compound & symmetry & system & theory & remark & highest phonon wavenumber at q = 0 (without LO–TO splitting) [cm-1] & measured \\
\hline
V$_5$Mg & Cmmm, no. 65 & in the V$_5$Al lattice & GGA-PBEsol & without LO-TO splitting & 419 & - \\
SiO$_2$ & I-42d, no. 122 & ε_[110] = +3%, uniaxial & r²SCAN+D3(BJ) & without LO-TO splitting & 1132 & unstrained SiO2 (rutile (stishovite), P42/mnm): highest zone-centre phonon 967 cm⁻¹ (Raman scattering) \\
InGa$_3$Te$_3$Se & P3m1, no. 156 & under biaxial strain of +0.75% in the (0001) plane & r²SCAN+D3(BJ) & without LO-TO splitting & 287 & - \\
Sc$_2$NbGaC & P4/mmm, no. 123 & - & BEEF-vdW & without LO-TO splitting & 630 & - \\
GeS2 & I41/amd & - & vdW-DF3-opt1 & without LO-TO splitting & 418 & - \\
BaPt4Cd & F-43m & - & DFT-LDA & without LO-TO splitting & 217 & - \\
ScTaO$_4$ & C2/c, no. 15 & under biaxial strain of -1.2% in the (001) plane & HSE & without LO-TO splitting & 844 & - \\
BaPb$_3$Te$_4$ & Cmmm, no. 65 & - & r²SCAN & without LO-TO splitting & 113 & - \\
Ti$_2$Si$_2$O$_7$ & C2/m, no. 12 & - & GGA-PBEsol & without LO-TO splitting & 1184 & - \\
Cu$_2$CdSnSe$_3$Te & Cm, no. 8 & - & DFT-LDA & without LO-TO splitting & 220 & - \\
Sc$_2$In$_2$YN$_5$ & R-3m, no. 166 & - & PET-OMAD-S (machine-learned potential) & without LO-TO splitting & 615 & - \\
Cd$_2$ScPd$_2$ & C2/m, no. 12 & - & HSE & without LO-TO splitting & 215 & - \\
Li$_2$MgBr$_4$ & Cmmm, no. 65 & under +0.75% shear between [100] and [001] & GGA-PBEsol & without LO-TO splitting & 343 & - \\
GaAlPAs & R3m, no. 160 & uniaxially strained by -3% along [0001], zero transverse strain & PET-MAD-S 1.6+D3(BJ) (machine-learned potential) & without LO-TO splitting & 456 & - \\
MgTiAuAg & F-43m, no. 216 & - & GGA-PBEsol & without LO-TO splitting & 264 & - \\
Ge$_5$C$_3$ & I-42m, no. 121 & - & GFN1-xTB (tight binding) & without LO-TO splitting & 539 & - \\
D022 TaAl$_3$ & - & - & HISS+SOC & without LO-TO splitting & 373 & - \\
Rb$_2$PdF$_6$ & P-3m1, no. 164 & pressure: 5 GPa & r²SCAN & without LO-TO splitting & 607 & - \\
Rb$_3$AuCl$_2$ & I4/mmm, no. 139 & - & r²SCAN & without LO-TO splitting & 127 & - \\
YLu$_3$Sb$_2$Se$_2$ & Cm, no. 8 & in the YLu$_3$Sb$_2$Te$_2$ lattice & r²SCAN & without LO-TO splitting & 151 & - \\
Ru2Al3 & I4/mmm & - & PET-MAD-S 1.6 (machine-learned potential) & without LO-TO splitting & 409 & - \\
TiGaSi & Cmcm & - & r²SCAN & without LO-TO splitting & 402 & - \\
CaHgO$_2$ & P6$_3$/mmc, no. 194 & - & r²SCAN & without LO-TO splitting & 735 & - \\
MgTl$_2$Se$_4$ & R-3m, no. 166 & in the MgIn$_2$Se$_4$ lattice & r²SCAN+D3(BJ) & without LO-TO splitting & 264 & - \\